Calculated properties

[PBE+D3(BJ)] beta-indium monoselenide: volume = 30 Å³/atom
[PET-OMat-S (machine-learned potential)] orthorhombic TiNiSi (space group Pnma): volume = 13 Å³/atom [experiment: volume 13.19 Å³/atom (diffraction)]
[PET-MAD-S 1.6 (machine-learned potential)] beta-silicon nitride: volume = 10 Å³/atom [experiment: volume 10.39 Å³/atom (150 K, diffraction)]
[DFT (PBEsol)] rock-salt ScN (space group Fm-3m): volume = 11 Å³/atom [experiment: volume 10.94 Å³/atom (diffraction)]
[MACE-MPA-0 (machine-learned potential)] SnPb₄S₅ (space group C2/m): volume = 27 Å³/atom
[DFT (PBE)] InAlBAs3 (space group P3m1): volume = 22 Å³/atom
[DFT (PBEsol)] cubic BZO (space group Pm3̄m): volume = 15 Å³/atom [experiment: volume 14.73 Å³/atom (diffraction)]
[PET-OMat-S (machine-learned potential)] Pd₄TeS₇ (space group R3): volume = 19 Å³/atom
[r2SCAN+rVV10] Al5BN6 (space group P-62m): volume = 12 Å³/atom
[PET-OMat-S (machine-learned potential)] PdPtGeSi (space group P2₁/m): volume = 16 Å³/atom
[MACE-MPA-0 (machine-learned potential)] NiPtFeMn (space group R3m) (remark: not the ground state): volume = 13 Å³/atom
[DFT (PBE)] Si₂GeN₄ (space group P2₁/m): volume = 11 Å³/atom